DFT results

According to r²SCAN, Lu2O2(O2) [#12] has a volume per atom of 12.1 Å^3/atom. At the r²SCAN level, Li2PtH2 [#71] shows a volume per atom of 9.8 Å^3/atom. According to r²SCAN+U, Ag2CrF6 [P-1] has a volume per atom of 13.4 Å^3/atom. According to r²SCAN+rVV10, CsSnSe3 [#2] has a volume per atom of 33.8 Å^3/atom. At the r²SCAN+U level, Ba4CoTaO8 [#65] shows a volume per atom of 15.8 Å^3/atom. At the r²SCAN+rVV10 level, AgIn3P2Te2 [#115] shows a volume per atom of 29.2 Å^3/atom. At the r²SCAN level, Cs4K2CuSi2O8 [#136] shows a volume per atom of 19.7 Å^3/atom. Experiment gives it a volume of 19.41 Å³/atom (diffraction). According to r²SCAN, Sc4As3S [Cmmm] has a volume per atom of 19.8 Å^3/atom.